First-principles data

We ran DFT (PBE) on Ni6Si2As (P-62m) and found that its E_f is -0.42 eV atom⁻¹.

We ran r2SCAN linear response on tetragonal BaMn2N2 (No. 139) (transition: Néel) and found that its T_N^MFA (linear response) is 2428 K, its paramagnetic Curie temperature θp from linear-response theory is -4053 K, its width of the magnon spectrum calculated by linear response is 319 meV and its spin-wave velocity (linear response) is 80.9 km s⁻¹.

We ran HSEsol on tetragonal AsBe2Na2P (No. 99) and found that its magnetic moment per atom is 0.00 μ_B/atom.

When orthorhombic BaNd2NiO5 (No. 71) is calculated with DFT (PBE), the atomic volume is 15.1 Å3/atom. When it is measured, the volume is 14.70 Å³/atom (diffraction).